Cd2 O6 Sn1 Ti1 [R3, No. 146] / r2SCAN / calculated bandgap 2.8 eV
anatase TiO2 [I41/amd] / HSE06 / calculated bandgap 3.6 eV; vs experimental value: band gap 3.27 eV (anatase, powder, UV-Vis diffuse reflectance)
Ca4 O3 Se1 [Pm-3m, No. 221] / WC / calculated bandgap 2.6 eV
dolomite (CaMgC2O6) / PBE / calculated bandgap 5.1 eV
Al1 H3 [R-3c, No. 167], under an applied pressure of 5 GPa / PBE0 / calculated bandgap 4.7 eV; vs experimental value: Al1 H3 (R-3c) at ambient pressure: optical gap 3.72 eV (powder, UV-vis diffuse reflectance absorption edge)
B1 N1 [F-43m, No. 216], -3% biaxial strain parallel to (001) / revTPSS / calculated bandgap 3.9 eV; vs experimental value: unstrained B1 N1 (zincblende, F-43m): band gap 6.4 eV (300 K)
Al2 In1 N3 [I-4m2, No. 119], -4.5% biaxial strain in (001), no Poisson relaxation / HSE06@PBE / calculated bandgap 3.4 eV
Ti2Sn [P63/mmc] / PBE / calculated bandgap 0.0 eV
rock-salt CaSe / PBEsol / calculated bandgap 1.9 eV; vs experimental value: band gap 3.85 eV
B3 BeS, uniaxial strain ∥ [111]: +0.8% / GW (G0W0 from PBE) / calculated bandgap 4.5 eV; vs experimental value: unstrained BeS (F-43m): band gap 5.5 eV
Nb2 W1 [P-3m1, No. 164] / PBEsol / calculated bandgap 0.0 eV
ordered Ga0.5Al0.5N [P3m1, No. 156], +1% biaxial strain parallel to (0001) / HSE06@PBE / calculated bandgap 4.1 eV
Be2 Mg1 N2 [P-3m1, No. 164], under an applied pressure of 3 GPa / GW (G0W0 from PBEsol) / calculated bandgap 5.7 eV
F2 H1 Na1 [R-3m, No. 166] / GW (G0W0 from PBE) / calculated bandgap 11.5 eV
F1 K1 [Fm-3m, No. 225], under an applied pressure of 3 GPa / GW (G0W0 from PBE) / calculated bandgap 10.3 eV; vs experimental value: F1 K1 (Fm-3m) at ambient pressure: band gap 10.8 eV
Ge1 Mg1 N2 [P3m1, No. 156], +3% biaxial strain in (0001), no Poisson relaxation / HSE06 / calculated bandgap 1.0 eV; vs experimental value: Ge1 Mg1 N2 (Pna21): band gap 4.28 eV (film, optical transmittance)
half-Heusler ZrPdSn / PBEsol (remark: doubtful) / calculated bandgap 0.5 eV
I2 La1 [Fm-3m, No. 225] / rSCAN / calculated bandgap 0.0 eV; vs experimental value: I2 La1 (I4/mmm): band gap 0 eV (metallic, no gap)
ordered In0.5Sc0.5N [P-4m2, No. 115] / GW (G0W0 from PBE) / calculated bandgap 2.1 eV
YScGaN3 [P3m1], on the lattice of YScInN3 / mBJ / calculated bandgap 1.9 eV
Cu3Au-type Ag3Au, fixed Ag3In cell / PBEsol / calculated bandgap 0.0 eV
antifluorite Li2Te [Fm-3m, No. 225] / PBEsol+D3(BJ) / calculated bandgap 2.6 eV
alpha-Na2MoO4 / r2SCAN / calculated bandgap 4.8 eV; vs experimental value: optical gap 4.57 eV (absorption edge from [F(R)hv]^2 plot, UV-Vis diffuse reflectance)
ilmenite CdSnO3 / PBEsol / calculated bandgap 1.0 eV; vs experimental value: band gap 3.07 eV (ilmenite)
zinc-blende GaAs [F-43m], at 4 GPa / GW (G0W0 from PBE) / calculated bandgap 1.4 eV; vs experimental value: GaAs (sphalerite, F-43m) at ambient pressure: band gap 1.43 eV (at Γ)
altaite (PbTe) / WC / calculated bandgap 0.6 eV; vs experimental value: band gap 0.32 eV (rock salt, 300 K)
ordered IrGe0.5Si0.5 [Fm-3m, No. 225] / r2SCAN+D3(BJ) / calculated bandgap 0.0 eV
ordered Ge0.25Si0.75 [P3m1, No. 156] / GW (G0W0 from PBE) / calculated bandgap 0.8 eV
perovskite KMgF3 [Pm-3m, No. 221], under an applied pressure of 6 GPa / GW (G0W0 from PBE) / calculated bandgap 12.0 eV
cubic GaSb, +1.5% biaxial strain parallel to (110) / LAK / calculated bandgap 0.0 eV; vs experimental value: unstrained GaSb (zincblende, F-43m): band gap 0.73 eV (300 K)
scheelite-type ZrSiO4 / PBE0@PBE / calculated bandgap 7.2 eV; vs experimental value: ZrSiO4 (phase not stated): band gap 6.5 eV
β-SiC, +2% [110] uniaxial strain, lateral dimensions fixed / GW (G0W0 from PBE) / calculated bandgap 2.1 eV; vs experimental value: unstrained SiC (β, sphalerite, F-43m): band gap 2.3 eV (298 K)